C$_5$H$_9$ON (P2$_1$/c) by r2SCAN+rVV10 → cell volume per atom 8 Å³ per atom
Gd$_2$LuNi$_9$ (R-3m) by r²SCAN → cell volume per atom 14 Å³ per atom
BaSrZnWO6 (I-4) by r²SCAN → cell volume per atom 13 Å³ per atom
K$_6$PtSb$_2$ (R-3m) by r2SCAN+rVV10 → cell volume per atom 35 Å³ per atom
monoclinic copper germanium sulphide by r²SCAN → cell volume per atom 18 Å³ per atom
Al$_4$GeC$_4$ (P6$_3$mc) by r²SCAN → cell volume per atom 12 Å³ per atom
In12OsV3O28 (Imm2) by r²SCAN → cell volume per atom 12 Å³ per atom
PuGa$_3$ (P6$_3$/mmc) by r²SCAN → cell volume per atom 19 Å³ per atom
melilite-type La$_2$Be$_2$GeO$_7$ by r²SCAN → cell volume per atom 12 Å³ per atom [expt.: volume = 12.26 Å³/atom (diffraction)]
Mg8Hg7Zn16GeS32 (P-42m) by r2SCANh → cell volume per atom 22 Å³ per atom
Th$_5$RuSb$_3$ (P6$_3$/mcm) by r2SCAN+rVV10 → cell volume per atom 28 Å³ per atom
Nb2B3 (Cmcm) by r²SCAN → cell volume per atom 10 Å³ per atom